Computed values

hexagonal La$_2$O$_2$S (P-3m1, trigonal) / RPBE (remark: without LO-TO splitting) / maximum zone-center phonon frequency (no LO-TO splitting): 391 cm-1
NaCl-type CaS / LDA (remark: without LO-TO splitting) / maximum zone-center phonon frequency (no LO-TO splitting): 243 cm-1 [expt.: highest zone-centre phonon 229 cm⁻¹ (single crystal, infrared reflection)]
GeSi$_5$ (P3m1, trigonal), +2.25% biaxial strain in the (0001) plane, other dimensions held / PET-OMat-S (machine-learned potential) (remark: without LO-TO splitting) / maximum zone-center phonon frequency (no LO-TO splitting): 479 cm-1
BaHgSe2 (R-3m) / GGA-PBE (remark: without LO-TO splitting) / maximum zone-center phonon frequency (no LO-TO splitting): 243 cm-1
HfNbCN (P4/mmm), +0.5% biaxial strain in the (001) plane / SevenNet-0 (machine-learned potential) (remark: without LO-TO splitting) / maximum zone-center phonon frequency (no LO-TO splitting): 461 cm-1
Mg$_5$ZnO$_6$ (Cmmm, orthorhombic) / GGA-PBEsol (remark: without LO-TO splitting) / maximum zone-center phonon frequency (no LO-TO splitting): 562 cm-1
TiSiO$_4$ (F-43m, cubic), started as F-43m / rigid-ion Morse (force field) (remark: without LO-TO splitting) / maximum zone-center phonon frequency (no LO-TO splitting): 1057 cm-1
ScInN2 (P4/mmm), +1.2% uniaxial strain along [110] / PET-OMat-S (machine-learned potential) (remark: without LO-TO splitting) / maximum zone-center phonon frequency (no LO-TO splitting): 506 cm-1